DFT results

## ordered WSe1.5Te0.5, sheet
hybrid DFT (HSE06) results
calculated electronic band gap: 1.91 eV

## GeSe, sheet, +1% biaxial strain in its plane
DFT-LDA results
wavenumber of the lowest-lying optical phonon at the Brillouin zone centre (negative if imaginary): 76.32 1/cm

## ordered Ge0.5Si0.5O2 in F-43m
PBE+SOC results
remark: doubtful
harmonic mean of the directional hole effective masses: 1.680 mₑ

## yttrium indium nitride Y3InN4 in Pm-3m, lattice fixed to that of Sc3InN4
PET-MAD-S 1.6 (machine-learned potential) results
incompressibility: 344 GPa

## SnGeSb4Se4Te4, sheet
HSE06@PBE results
remark: doubtful: the step to a band edge, which was taken from another method's bands, may not hold here
EA: 4.51 eV

## rutile VO2 in P42/mnm, -1% biaxial strain in the (001) plane
MACE-MPA-0 (machine-learned potential) results
remark: doubtful: it relaxed to a cell whose proportions differ from the given one's by over 8%
volume: 10.2 Å3/atom
experiment: unstrained VO2 (P42/mnm): volume 9.77 Å³/atom (diffraction)

## GaB3N2P2 in Pmm2
HSEsol results
calculated minimum direct band gap: 2.061 eV

## intermetallic Pd2In3 in P-3m1
DFT (PBE) results
density of states N(E) averaged over approximately E_F ± 0.2 eV: 0.310 states/eV per atom
unscreened plasma energy averaged over polarisation directions: 5.426 eV
basal-plane Drude plasma energy ħω_p: 5.811 eV
intraband plasma frequency ω_p (E ∥ c): 4.561 eV
direction-averaged ρλ: 15.18 10⁻¹⁶ Ω m²
ab-plane ρ × λ: 13.54 10⁻¹⁶ Ω m²